With PBE, we obtain for a substitutional Sb impurity at the Sn site in Sn3SiO8 (R-3, rhombohedral) (substitution level 1/6) (remark: doubtful: the moment doesn't fit the electron count, so bands are partly filled on this k-mesh) a net spin magnetisation per cell of 0.531 μ_B and a maximum site-projected spin moment of 0.130 μ_B. Calculations on the (010) surface of Cu2SnS3 (Cc) (17.2 Å film) with r2SCAN+rVV10 (remark: doubtful: it includes the strain energy of another functional's geometry) yield a surface energy of 0.7 J m⁻². With r2SCAN, we obtain for a substitutional Si impurity at the Al site (site 1 of 3) in GaAl3O6 (R3, rhombohedral) (substitution level 1/12) a calculated max. energy gap near EF of 5.124 eV and a calculated energy of the lowest unoccupied state relative to the highest occupied state of 0.000 eV. In experiments on GaAl3O6 (alloy, R-3c), the band gap is 7.88 eV (film, XPS energy-loss onset). With PBE, we obtain for the (11-20) face of SrTiNi2Sb2 (R3m, rhombohedral) (thickness t = 6.5 Å) an average distance from each atom to its closest neighbor of 2.528 Å, an extent of the slab's atomic coordinates along the surface normal of 4.862 Å and a minimum distance between any two atoms of 2.252 Å. With r2SCAN, we obtain for the (10-10) face of lonsdaleite-type tin (11.9 Å thick hydrogen-passivated film) an ionization potential of 4.6 eV. Calculations on the (100) face of HfPtGe2 (Pmn21, orthorhombic) (thickness t = 7.6 Å) with PET-OMAD-S (machine-learned potential) yield a surface energy of 1.4 J m⁻². Calculations on the (010) face of AlBN2 (Pmc21, orthorhombic) (thickness t = 10.0 Å) with PBEsol yield an electron affinity χ of 3.2 eV. With MACE-MPA-0 (machine-learned potential), we obtain for BaCaHfZrO6 (I-4, tetragonal) a largest normal-mode wavenumber at the simulation cell's Brillouin-zone center of 758.5 cm^-1.